strontium metasilicate in No. 166, temperature: 300 by Boltzmann equation in PET-MAD, on a structure that the potential relaxed and DFT didn't => coherence fraction κ_C/κ_L at room temperature (MLIP, BTE) 8.25 %, relative weight of the four-phonon channel in the scattering of phonons that carry heat, from MLIP-based Boltzmann transport at room temperature 7.2 %, phonon mean free path at which the normalized cumulative κ_L reaches 0.5 (BTE with an MLFF, T = 300 K) 11.3 nm, lattice thermal conductivity along the a axis at room temperature from the Boltzmann transport equation with a machine learning interatomic potential 5.93 W/mK, lattice thermal conductivity along the b axis at room temperature from the Boltzmann transport equation with a machine-learning potential 5.93 W/mK, lattice thermal conductivity κ_L in the c direction at room temperature from the phonon BTE with a machine learning interatomic potential 6.99 W/mK
MgO in Fm-3m, temperature: 300 by Boltzmann equation in PET-OMat, on a structure that the potential relaxed and DFT didn't => coherence fraction κ_C/κ_L at room temperature (MLIP, BTE) 0.60 %, relative weight of the four-phonon channel in the scattering of phonons that carry heat, from MLIP-based Boltzmann transport at room temperature 12.3 %, phonon mean free path at which the normalized cumulative κ_L reaches 0.5 (BTE with an MLFF, T = 300 K) 33.2 nm, lattice thermal conductivity along the a axis at room temperature from the Boltzmann transport equation with a machine learning interatomic potential 44.60 W/mK, lattice thermal conductivity along the b axis at room temperature from the Boltzmann transport equation with a machine-learning potential 44.60 W/mK, lattice thermal conductivity κ_L in the c direction at room temperature from the phonon BTE with a machine learning interatomic potential 44.60 W/mK; vs experimental value: thermal conductivity = 60 W/(m K) (295 K), thermal conductivity = 34.3 W/(m K) (298 K)
lutetium orthotantalate in No. 13, temperature: 300 by Boltzmann equation in PET-MAD, on a structure that the potential relaxed and DFT didn't => coherence fraction κ_C/κ_L at room temperature (MLIP, BTE) 5.97 %, relative weight of the four-phonon channel in the scattering of phonons that carry heat, from MLIP-based Boltzmann transport at room temperature 3.3 %, phonon mean free path at which the normalized cumulative κ_L reaches 0.5 (BTE with an MLFF, T = 300 K) 16.4 nm, lattice thermal conductivity along the a axis at room temperature from the Boltzmann transport equation with a machine learning interatomic potential 6.34 W/mK, lattice thermal conductivity along the b axis at room temperature from the Boltzmann transport equation with a machine-learning potential 3.43 W/mK, lattice thermal conductivity κ_L in the c direction at room temperature from the phonon BTE with a machine learning interatomic potential 6.43 W/mK
lithium gallium disulfide in No. 33, temperature: 300 by Boltzmann equation in PET-MAD, on a structure that the potential relaxed and DFT didn't => coherence fraction κ_C/κ_L at room temperature (MLIP, BTE) 1.34 %, relative weight of the four-phonon channel in the scattering of phonons that carry heat, from MLIP-based Boltzmann transport at room temperature 10.8 %, phonon mean free path at which the normalized cumulative κ_L reaches 0.5 (BTE with an MLFF, T = 300 K) 96.4 nm, lattice thermal conductivity along the a axis at room temperature from the Boltzmann transport equation with a machine learning interatomic potential 11.21 W/mK, lattice thermal conductivity along the b axis at room temperature from the Boltzmann transport equation with a machine-learning potential 10.25 W/mK, lattice thermal conductivity κ_L in the c direction at room temperature from the phonon BTE with a machine learning interatomic potential 12.60 W/mK; vs experimental value: thermal conductivity = 8.44 W/(m K) (along a, 296.5 K, laser flash), thermal conductivity = 10.06 W/(m K) (along c, 296.6 K, laser flash)